DFT results

* MgNiRuGe [F-43m]: r²SCAN E$_{form}$ -0.21 eV/atom
* Ti$_{2}$Te$_{3}$ [C2/m, No. 12]: r²SCAN E$_{form}$ -0.83 eV/atom
* C$_{14}$H$_{12}$CoN$_{4}$O$_{5}$ [C2/m, No. 12]: r²SCAN+rVV10 E$_{form}$ -0.27 eV/atom
* Fe3PdN [Pm-3m]: r²SCAN E$_{form}$ -0.15 eV/atom
* Eu$_{3}$IrO$_{7}$ [Cmcm, No. 63]: r²SCAN E$_{form}$ -2.48 eV/atom
* Au3Bi [Pmmn]: r²SCAN E$_{form}$ 0.04 eV/atom
* NaAgV$_{2}$O$_{4}$F$_{4}$ [P2/c, No. 13]: r²SCAN E$_{form}$ -2.55 eV/atom
* Ca$_{2}$Cu(PO$_{4}$)$_{2}$ [P-1, No. 2]: r²SCAN E$_{form}$ -2.66 eV/atom
* CsVAt3 [P63/mmc]: r²SCAN+rVV10 E$_{form}$ -1.01 eV/atom
* Cu3Au-type ScPt$_{3}$: r²SCAN E$_{form}$ -1.12 eV/atom; vs experimental value: formation enthalpy = -380 kJ/mol
* CsNaCoI$_{4}$ [P2$_{1}$/m, No. 11]: r²SCAN+U+rVV10 E$_{form}$ -1.05 eV/atom
* La$_{4}$Ir$_{7}$Ge$_{6}$ [Im-3m, No. 229]: r²SCAN E$_{form}$ -0.81 eV/atom
* CsTl2UBr6 [#14]: r²SCAN+U E$_{form}$ -1.53 eV/atom
* Ba$_{4}$PdPt$_{3}$ [Pmm2, No. 25]: r²SCAN E$_{form}$ -0.78 eV/atom
* Cs$_{2}$Cd$_{2}$S$_{3}$ [C2/m, No. 12]: r²SCAN+rVV10 E$_{form}$ -1.10 eV/atom
* Ti$_{3}$Co$_{2}$Zn$_{3}$ [P-62m, No. 189]: r²SCAN E$_{form}$ -0.27 eV/atom
* Na$_{2}$HfGeSe$_{4}$ [P2/m, No. 10]: r²SCAN E$_{form}$ -1.17 eV/atom
* Ti$_{2}$Ta$_{3}$Si$_{4}$ [P2$_{1}$/c, No. 14]: r²SCAN E$_{form}$ -0.69 eV/atom
* Y$_{2}$Pt$_{3}$AgSn$_{4}$ [P-4m2, No. 115]: r²SCAN E$_{form}$ -0.73 eV/atom
* C$_{20}$H$_{28}$NiS$_{6}$ [P-1, No. 2]: r²SCAN+rVV10 E$_{form}$ -0.10 eV/atom
* Tl$_{3}$Tb$_{2}$SbSe$_{6}$ [C2/m, No. 12]: r²SCAN+rVV10 E$_{form}$ -1.20 eV/atom
* Rb$_{2}$Cu$_{3}$InF$_{12}$ [C2/m, No. 12]: r²SCAN E$_{form}$ -2.33 eV/atom
* CaLuO(BO$_{3}$) [Pnma, No. 62]: r²SCAN E$_{form}$ -3.37 eV/atom
* La9ScSn2 [P4/mmm]: r²SCAN E$_{form}$ -0.34 eV/atom
* Cs$_{6}$Ag$_{2}$Br$_{3}$Cl [C2/m, No. 12]: r²SCAN+rVV10 E$_{form}$ -1.30 eV/atom
* V$_{15}$Mo [Cmmm, No. 65]: r²SCAN E$_{form}$ -0.02 eV/atom
* Y$_{2}$Si [P-62m, No. 189]: r²SCAN E$_{form}$ -0.66 eV/atom
* Sr$_{4}$CaFe$_{5}$O$_{15}$ [P4/m, No. 83]: r²SCAN+U E$_{form}$ -2.23 eV/atom
* Sr$_{3}$Pt$_{4}$In$_{2}$ [C2/m, No. 12]: r²SCAN E$_{form}$ -0.85 eV/atom
* AcNpTiO$_{6}$ [P312, No. 149]: r²SCAN E$_{form}$ -3.45 eV/atom
* Sc$_{2}$RhAl$_{8}$ [P4/mmm, No. 123]: r²SCAN E$_{form}$ -0.60 eV/atom
* SrCa$_{3}$Rh$_{8}$ [R3m, No. 160]: r²SCAN E$_{form}$ -0.39 eV/atom